Computed values

When LaFeN<sub>2</sub> (I-42d, No. 122) is calculated with r²SCAN, the formation energy is -0.77 eV/atom.

We ran r2SCAN+rVV10 on SiAs2S5 (P212121) and found that its formation energy is -0.35 eV/atom.

When yttrium borate (R-3c, No. 167) is calculated with r2SCAN+U, the formation energy is -3.43 eV/atom.

When CoMn<sub>2</sub>O<sub>5</sub>(OH) (Pmn2<sub>1</sub>, No. 31) is calculated with r²SCAN, the density is 5.36 g/cm^3, the energy relative to competing phases is 15 meV per atom and the cohesion energy is 4.74 eV/atom.

When SrSc<sub>2</sub>TiS<sub>6</sub> (R-3, No. 148) is calculated with r²SCAN, the calculated bandgap is 1.21 eV.

When V6InSn (Pm-3) is calculated with r²SCAN, the formation energy is -0.07 eV/atom.

We ran HSE06 with spin-orbit coupling on full-Heusler Sr<sub>2</sub>AuBi and found that its calculated bandgap is 0.39 eV.

When AgCuPtS2 (P-4m2) is calculated with r2SCAN+rVV10, the density is 8.13 g/cm^3, the energy relative to competing phases is 54 meV per atom, the cohesion energy is 4.18 eV/atom and the total DOS at the Fermi energy is 0.36 per eV per atom.

We ran r2SCAN+U on Cu<sub>2</sub>FeRh<sub>3</sub>O<sub>7</sub> (P-1, No. 2) and found that its bulk modulus K is 119 GPa.

We ran GGA-PBEsol on Ti<sub>3</sub>Fe<sub>4</sub>Ge (Im-3m, No. 229) and found that its cell volume per atom is 12.0 A^3/atom.

When YIn<sub>2</sub>N<sub>3</sub> (P6<sub>3</sub>/mcm, No. 193) is calculated with r²SCAN, the formation energy is -0.45 eV/atom.

We ran r2SCAN+U, by a search for non-collinear orders on Cu3Mg4Fe3Sb2O15 (P-62m) and found that its total magnetic moment allowing for noncollinear order is 0.00 μB per formula unit.

When LiLa<sub>3</sub>HfTiO<sub>9</sub> (P3c1, No. 158) is calculated with r²SCAN, the total magnetic moment per atom is 0.00 μ_B/atom.

We ran r²SCAN on Mn<sub>4</sub>Fe<sub>2</sub>GaGe (Amm2, No. 38) and found that its cell volume per atom is 13.0 A^3/atom.

In experiments on GaSe (P63/mmc), the volume is 24.24 Å³/atom (diffraction). When GaSe (C2) is calculated with vdW-DF-cx, the cell volume per atom is 24.5 A^3/atom.

We ran r2SCAN+U on MnCrBO<sub>4</sub> (Pnma, No. 62) and found that its formation energy is -2.35 eV/atom.

When CaPd<sub>5</sub>C<sub>3</sub> (P-3, No. 147) is calculated with r²SCAN, the total magnetic moment per atom is 0.00 μ_B/atom.

When PtInSi<sub>2</sub> (P2<sub>1</sub>/m, No. 11) is calculated with r²SCAN, the formation energy is -0.35 eV/atom.

We ran r²SCAN on Li<sub>2</sub>SrCr<sub>2</sub>Se<sub>5</sub> (P3, No. 143) and found that its formation energy is -1.31 eV/atom.

We ran r²SCAN on aluminum antimonate (Cmmm, No. 65) and found that its total magnetic moment per atom is 0.00 μ_B/atom.

We ran r²SCAN on YAuRu<sub>2</sub>O<sub>6</sub> (P4/nbm, No. 125) and found that its total magnetic moment per atom is 0.00 μ_B/atom.

When KSnNb<sub>2</sub>N<sub>5</sub> (Pnma, No. 62) (NM calculation) is calculated with r²SCAN, the calculated bandgap is 1.59 eV.

We ran r²SCAN on ZnTaN<sub>2</sub> (Pmmn, No. 59) and found that its total magnetic moment per atom is 0.00 μ_B/atom.

When ditungsten trinitride (R-3c, No. 167) is calculated with r²SCAN, the calculated bandgap is 0.00 eV.